First-principles data

| Compound | Space group | System | experiment | Functional | Remark | Result |
|---|---|---|---|---|---|---|
| MoRu5Si4 | P4/mmm | - | - | hybrid DFT (HSE06) | without LO-TO splitting | highest phonon wavenumber at q = 0 (without LO–TO splitting) 480 cm⁻¹ |
| AlInAsBi | Pmm2 | - | - | hybrid DFT (HSE06) | - | theoretical band gap 0.00 eV |
| hexagonal tungsten sesquioxide | No. 194 | - | - | HSE06+D3(BJ) | - | lowest optical phonon frequency at Γ (imaginary shown as negative) -400.8 cm⁻¹ |
| trigonal SrLaZn2Si2 | No. 164 | - | - | optB88-vdW | doubtful: the average over energy may be far from the value at the Fermi level itself, and can even change the other way | density of electronic states g(E) within roughly 0.2 eV on either side of the Fermi level 0.405 states/eV per atom |
| rhombohedral Y2SeH4 | No. 166 | - | - | r2SCAN+D3(BJ) | - | reciprocal of the direction-averaged inverse hole effective mass 0.146 m₀ |
| TaWIr6 | P-6m2 | - | - | DFT (LDA) | - | formation enthalpy -0.54 eV/atom |
| orthorhombic ordered Cd0.4Zn0.6Se0.8Te0.2 | No. 44 | - | - | PET-MAD-S 1.6+D3(BJ) (machine-learned potential) | - | lowest optical phonon frequency at Γ (imaginary shown as negative) 31.60 cm⁻¹ |
| R-diniobium pentoxide | - | under +1.8% shear between [010] and [001] | - | DFT (r2SCAN) | doubtful: two programs disagree under PBEsol | mean nearest-neighbor separation 1.854 angstrom; shortest O nearest-neighbour distance 1.774 angstrom |
| tetragonal Ag2ZnSiS4 | No. 82 | uniaxial ε_[110] = +1.6%, ε⊥ = 0 | unstrained Ag2ZnSiS4 (Pc): optical gap = 3.28 eV (at an unstated temperature, by diffuse reflectance spectroscopy) | DFT (r2SCAN) | - | theoretical minimum direct band gap 2.230 eV |
| cubic Zn3PtSn8 | No. 221 | - | - | hybrid DFT (HSE06) | without LO-TO splitting | highest phonon wavenumber at q = 0 (without LO–TO splitting) 150 cm⁻¹ |
| H2AlBr5 | P1 | - | - | r2SCAN+D3(BJ) | without LO-TO splitting | highest phonon wavenumber at q = 0 (without LO–TO splitting) 2416 cm⁻¹ |
| orthorhombic CaLaSi2 | No. 26 | - | - | DFT-PBEsol | - | density of electronic states g(E) within roughly 0.2 eV on either side of the Fermi level 0.718 states/eV per atom; GH 43.41 GPa; VRH-averaged elastic modulus E 107.1 GPa; Poisson's ratio (Voigt–Reuss–Hill average) 0.234; aggregate compressional wave velocity VP 5.528 km s⁻¹; transverse elastic wave velocity in the polycrystal 3.258 km s⁻¹ |
| monoclinic SnSi2Ge3 | No. 8 | -1% biaxial strain parallel to (001) | - | DFT (r2SCAN) | without LO-TO splitting | highest phonon wavenumber at q = 0 (without LO–TO splitting) 473 cm⁻¹ |
| tetragonal HfIrCuSn | No. 119 | - | - | DFT-PBEsol | - | formation enthalpy -0.47 eV/atom |
| tetragonal SrCa2Al | No. 123 | - | - | DFT (LDA) | without LO-TO splitting | highest phonon wavenumber at q = 0 (without LO–TO splitting) 221 cm⁻¹ |
| orthorhombic ordered Mg0.2Cd0.8Se0.2Te0.8 | No. 44 | - | - | DFT (r2SCAN) | without LO-TO splitting | highest phonon wavenumber at q = 0 (without LO–TO splitting) 266 cm⁻¹ |
| tetragonal Ba4H4At3Br | No. 107 | - | - | DFT (r2SCAN) | - | static relative permittivity 9.7 |
| trigonal Mg2Al2S3Te2 | No. 164 | - | - | optB86b-vdW | - | formation enthalpy -1.09 eV/atom |
| rhombohedral ZnAlPS | No. 160 | +1% biaxial strain parallel to (10-10) | - | DFT (r2SCAN) | - | E(ε) − E(0) 1.931 meV atom⁻¹; average in-plane stress (σxx + σyy)/2 (tensile > 0) 1.590 GPa |
| monoclinic Zr4CN2O | No. 10 | - | - | revTPSS | - | density of electronic states g(E) within roughly 0.2 eV on either side of the Fermi level 0.296 states/eV per atom |
| rhombohedral In5AlSb6 | No. 146 | - | - | LAK | - | theoretical band gap 0.58 eV |
| A15 V3Sn | - | -1.5% strain applied along the [110] axis | - | GAM | - | lowest optical phonon frequency at Γ (imaginary shown as negative) 106.3 cm⁻¹ |
| RbNaZn2Sb2 | P-3m1 | - | - | DFT (r2SCAN) | - | reciprocal of the direction-averaged inverse hole effective mass 0.137 m₀ |
| Pb2Sn2Se2STe | Cm | +3% biaxial strain in the (001) plane, other dimensions held | - | TASK | - | theoretical band gap 1.21 eV |